Computed values

Compound	Symmetry	Method	Calculated VBM–CBM gap [eV]	experiment
ZB InP	-	GW (G₀W₀@HSE06)	1.59	band gap 1.42 eV (zincblende)
InGeAs	Imm2	DFT-HSE06	0.34	-
lead yttrium nitride (PbY4N3)	P63/mmc	DFT-HSE06	0.00	-
breithauptite (NiSb)	P63/mmc	OFR2	0.00	-
SbSiTe3	R-3	DFT-HSE06	0.92	band gap 0.6 eV (powder, optical absorption edge)
gamma-Na2BeF4	Pnma	r2SCAN+rVV10	7.69	-
rubidium calcium bromide (RbCaBr3)	Pnma	DFT-HSE06	5.57	-
FeSO4·4H2O	P21/c	r2SCAN+U+rVV10	3.63	-